Computed values

We ran PBE+U on Ag₂GaO₈V₃ (C2/m) and found that its largest single-site spin moment (m_max) is 1.910 μ_B.

We ran LDA on L12 Pt₃Ti (+1% biaxial strain in the (110) plane) and found that its Fermi velocity averaged over the Fermi surface is 2.700 10⁵ m/s.

When AlMn₂O₄ (Imma) (+1% biaxial strain in the (001) plane) is calculated with PBE, the energy relative to the unstrained structure is 1.638 meV atom⁻¹ and the average in-plane stress (σ_xx + σ_yy)/2 (tensile > 0) is 2.465 GPa.

When a sheet of SSeW is calculated with PBEsol (remark: doubtful), the ionization energy is 5.82 eV.

When B2 MnNi (on the lattice of NiZn) is calculated with PBEsol, the total magnetic moment per atom is 2.13 Bohr magnetons per atom.

We ran r²SCAN+D3(BJ) on Ba₂GaO₆Os (Fm3̄m) (remark: not the ground state) and found that its largest single-site spin moment (m_max) is 1.355 μ_B.

We ran r2SCAN on a sheet of AlCl₃ (+2% biaxial strain in its plane) and found that its electron affinity is 2.04 eV.

We ran MACE-MPA-0 (machine-learned potential) on BaAl2HfO6 (R32) (remark: without LO-TO splitting) and found that its top zone-centre optical mode is 739 cm^-1.

When CuAu-ordered In₀.₅Ga₀.₅Sb (+2.4% uniaxial strain along [100]) is calculated with MACE-MPA-0 (machine-learned potential), the cell volume per atom is 33.2 Å³/atom.

We ran PBE+D3(BJ) on beta-Sb2Te3 (C2/m) (at 0.5 GPa) and found that its cell volume per atom is 30.2 Å³/atom. As measured, Sb2Te3 (R-3m) at ambient pressure has a volume of 31.24 Å³/atom (diffraction).

We ran PBE on AuCuInSn (P3m1) and found that its theoretical band gap is 0.00 eV.

When GeBi2S2Te2 (R-3m) is calculated with rev-vdW-DF2, the density is 7.093 g/cm^3, the mean nearest-neighbour distance is 2.896 Å, the lattice constant a is 4.103 Å, the lattice constant c is 39.01 Å and the average Bi-site bond length (3 nearest neighbors) is 3.024 Å.

We ran WC on Hf₂S₆Ti (C2/m) and found that its theoretical minimum direct band gap is 0.356 eV.

When wurtzite SZn (P6₃mc) is calculated with PBEsol (remark: without LO-TO splitting), the top zone-centre optical mode is 337 cm^-1. As measured, SZn (F-43m) has a highest zone-centre phonon of 277 cm⁻¹ (Raman scattering at room temperature).

When MnFe2Pt2Pd7 (Pmm2) (on the lattice of MnFe2Pt2Ni7) is calculated with PBEsol, the electronic density of states near the Fermi level (within about 0.4 eV) is 0.903 states/eV per atom, the degree of spin polarisation around E_F is -20.46 % and the largest single-site spin moment (m_max) is 3.424 μ_B.

We ran PBE on a sheet of Se₄TaW and found that its WF is 5.29 eV.